Computed values

BeBr2 (Pca21) / rev-vdW-DF2 / magnetization M 0.00 Bohr magnetons per atom
K2Ag4Te3 (C2/m) / r2SCAN+rVV10 / heat of formation -0.53 eV per atom
orthorhombic Ag2Se (Cmcm), spin-unpolarized / r2SCAN meta-GGA / volume per atom 22.9 Å³ per atom [experiment: Ag2Se (P212121): volume 19.86 Å³/atom (290 K, diffraction)]
(10-11)-oriented hexagonal MoAl5 surface (P6322) / r2SCAN meta-GGA / surface energy σ 1.60 J m⁻²
orthorhombic MnPoO3 (Pnma) / r2SCAN+U / modulus of rigidity (G) 51 GPa / Young modulus 132 GPa
Mg2(CO3)F2 (C2/c) / r2SCAN+U / volume per atom 9.8 Å³ per atom
Ag2Zn3SiAs4 (Pmma) / r2SCAN meta-GGA / magnetization M 0.00 Bohr magnetons per atom
monoclinic Mn3F8 (P21/c) / r2SCAN+U / magnetization M 1.18 Bohr magnetons per atom
(310)-oriented orthorhombic Mn2SiN3 surface (Cmc21) / r2SCAN meta-GGA / vacuum work function 3.83 eV
rhombohedral InSnSiSb (R3m) / r2SCAN+rVV10 / heat of formation 0.04 eV per atom
hexagonal Ta4MnC3 (P63/mmc) / r2SCAN meta-GGA / volume per atom 12.9 Å³ per atom
Cs2Se (P42/mnm) / diffusion Monte Carlo on cohesion (with LDA's fixed nodes, against r2SCAN) / ΔE_coh (DMC − DFT) 0.06 eV per atom
monoclinic Y2Zr2O7 (Cm) / r2SCAN meta-GGA / heat of formation -3.78 eV per atom [experiment: Y2Zr2O7 (Fm-3m): formation enthalpy -985.18 kcal/mol (298 K)]
monoclinic Fe5Ga2O10 (C2) / r2SCAN+U / magnetization M 0.82 Bohr magnetons per atom
SbAs (R-3m) / r2SCAN+D4 / volume per atom 26.3 Å³ per atom
orthorhombic InWN3 (Cmme) / r2SCAN meta-GGA / ρ 5.78 g/cm³ / formation energy ΔEcp relative to the most competing phases 143 meV atom⁻¹ / cohesion energy 5.13 eV per atom
cubic Cu2IrO4 (Fd-3m) / r2SCAN meta-GGA / magnetization M 0.11 Bohr magnetons per atom
orthorhombic LuIrO4 (Cmmm) / r2SCAN meta-GGA / magnetization M 0.00 Bohr magnetons per atom
RbSbO3 (R-3) / r2SCAN meta-GGA / modulus of rigidity (G) 35 GPa / Young modulus 91 GPa
orthorhombic SnGe (Pnnm) / r2SCAN meta-GGA / bulk modulus B0 54 GPa
tetragonal Sc2Ta2N (P4/nmm) / r2SCAN meta-GGA / heat of formation -0.78 eV per atom
monoclinic Pr2Co2Al (C2/c) / r2SCAN meta-GGA / bulk modulus B0 66 GPa
rhombohedral Cu3NiO6 (R-3) / r2SCAN+U / heat of formation -0.71 eV per atom
Lu2Ta3ReRu9Sn5 (I-4m2) / r2SCAN meta-GGA / bulk modulus B0 216 GPa